First-principles data

rhombohedral Au8 F6 O1 (R-3, no. 148) by PBEsol -> bulk modulus 99 GPa
K2Cu2SeS (C2/m) by r2SCAN -> E_form -0.83 eV/atom
TaVPt6 (Cmmm) by rSCAN -> D(E) averaged from about 0.4 eV below to about 0.4 eV above EF 0.633 states/eV per atom, spin polarization near the Fermi level 27.53 %, maximum local spin moment 1.447 μB
tetragonal Pd2Si (palladium silicide) (P4/nmm, no. 129) by MN12-SX -> D(E) averaged from about 0.2 eV below to about 0.2 eV above EF 0.102 states/eV per atom
orthorhombic Cd3 Mn1 O4 (Pmmm, no. 47) by r2SCAN (remark: not the ground state) -> lowest zone-centre optic mode frequency (negative when imaginary) 90.30 cm⁻¹
monoclinic Al1 C4 Ta2 Ti1 (P2/m, no. 10) by rev-vdW-DF2 -> atomic volume 10.5 A^3/atom
monoclinic InSb (indium antimonide) (P21/m, no. 11) by BEEF-vdW -> atomic volume 29.8 A^3/atom; vs lab value: InSb (F-43m): volume = 33.85 Å³/atom (diffraction)
monoclinic Hf1 O6 Pt1 Sr2 (C2/m, no. 12) by optB88-vdW (remark: doubtful) -> orientationally averaged effective hole mass (harmonic average) 3.190 m₀
trigonal O8 Pb1 S2 Sr1 (P-3m1, no. 164) by r²SCAN+rVV10 -> orientationally averaged effective hole mass (harmonic average) 1.447 m₀
tetragonal BeSe (beryllium selenide) (P42/mnm, no. 136), uniaxially strained by -1% along [001] by r2SCAN -> elastic strain energy 0.834 meV per atom, uniaxial stress (tension positive) -1.442 GPa
trigonal S2 Se1 Sn2 Te1 (P3m1, no. 156), uniaxially strained by -1% along [1-100] by r²SCAN+D3(BJ) -> lowest zone-centre optic mode frequency (negative when imaginary) 22.55 cm⁻¹
cubic Al1 Ru2 Si1 (Fm-3m, no. 225), uniaxially strained by -0.5% along [110] by PBEsol (remark: without LO-TO splitting) -> maximum zone-center phonon frequency (no LO-TO splitting) 360 cm⁻¹
trigonal S4 Se4 Ta1 V3 (P3m1, no. 156) by HSE06+D3(BJ) (remark: doubtful) -> atomic volume 18.1 A^3/atom
orthorhombic Cd1 Mg2 O1 Te2 (C222, no. 21) by HSE06 -> computed band gap 0.00 eV
tetragonal Ga2 N4 Sc1 Y1 (P4mm, no. 99), in the YScIn2N4 lattice by PBEsol (remark: without LO-TO splitting) -> maximum zone-center phonon frequency (no LO-TO splitting) 677 cm⁻¹
Ba2PdO4 (Cmmm) by WC -> lowest zone-centre optic mode frequency (negative when imaginary) 66.59 cm⁻¹